[HSE06+D3] C10H6In2F4N4 (C2/m): volume = 13.0 Å³/atom
[GGA-PBEsol] LaRuGe (P4/nmm): density of states within about 0.2 eV of the Fermi level = 0.780 states/eV per atom
[r²SCAN] Li2MnCl4 (I-42m): largest spin moment on one atom = 4.278 μB
[r²SCAN] La2Pt2SiGe3 (Amm2), [001] axis strained uniaxially by -1.5%: density of states within about 0.2 eV of the Fermi level = 0.334 states/eV per atom, uniaxial stress, positive in tension = -1.941 GPa
[GGA-PBEsol] CsMnCl3 (caesium manganese chloride) (Pm-3m), biaxially strained by +3% in the (001) plane: net magnetic moment = 0.00 μB/atom
[rSCAN] B20 nickel monosilicide (P213), under +4.5% shear between [001] and [110]: density of states within about 0.2 eV of the Fermi level = 0.310 states/eV per atom
[LDA] PdIn2Br4Cl2 (I4/mmm): formation energy = -0.88 eV/atom
[GGA-PBEsol] K2TaBr6 (Fm-3m): density of states within about 0.2 eV of the Fermi level = 0.852 states/eV per atom
[LDA] Kr (krypton) (Im-3m): volume = 38.5 Å³/atom
[HSEsol] MnFe2Pt (I-4m2), on the lattice of MoFe2Pt: density of states within about 0.2 eV of the Fermi level = 0.459 states/eV per atom, spin polarisation near the Fermi level = -55.20 %, largest spin moment on one atom = 3.963 μB
[HSE] Pb2CdSnTe4 (R3m): calculated band gap = 0.57 eV
[GFN1-xTB (tight binding)] Bi2Se3 (P31c), +1% biaxial strain in the (10-10) plane: volume = 25.3 Å³/atom; vs expt.: unstrained Bi2Se3 (R-3m): volume = 28.38 Å³/atom (diffraction)
[r²SCAN] Y3Sc3Ta2O14 (C2), constrained to the Y3Lu3Ta2O14 lattice: calculated band gap = 4.01 eV
[PET-OMAD-S (machine-learned potential)] Sc2InSe (R3m): volume = 21.8 Å³/atom
[r2SCAN+rVV10] BSe (Fmm2): density = 4.518 g/cm³, mean distance to the nearest neighbour = 1.900 Å, lattice constant a = 3.241 Å, lattice constant b = 14.53 Å, lattice constant c = 5.605 Å, shortest distance from B to another atom = 1.710 Å
[r²SCAN] SrAg2CuF8 (I-4): density of states within about 0.4 eV of the Fermi level = 0.309 states/eV per atom, spin polarisation near the Fermi level = 32.96 %, largest spin moment on one atom = 0.682 μB
[r²SCAN] Co2Cu2Al3 (I4mm): net magnetic moment = 0.18 μB/atom
[PET-OMat-S (machine-learned potential)] Cr3NiP4 (Cm): volume = 12.4 Å³/atom
[EAM (force field)] Co8Ag (I4/mmm): volume = 12.0 Å³/atom
[GGA-PBEsol] Fe3Rh4Si (I4/mmm) (remark: doubtful: it relaxed to a cell whose proportions differ from the given one's by over 8%): density of states within about 0.4 eV of the Fermi level = 0.773 states/eV per atom, largest spin moment on one atom = 3.021 μB
[LDA] rutile NbO2 (P42/mnm) (remark: doubtful: it includes the strain energy of another functional's geometry): energy relative to the I41/a structure = 28.98 meV/atom
[HSE03] MgLu2S3 (P-3m1): volume = 19.0 Å³/atom
[PET-MAD-S 1.6 (machine-learned potential)] BaTi2O5 (BT2) (Pnma): volume = 13.8 Å³/atom; vs expt.: BaTi2O5 (C2): volume = 12.70 Å³/atom (293 K, diffraction)
[r²SCAN] MnSO4 (Cmcm), +1.5% shear strain between [010] and [100]: calculated band gap = 2.70 eV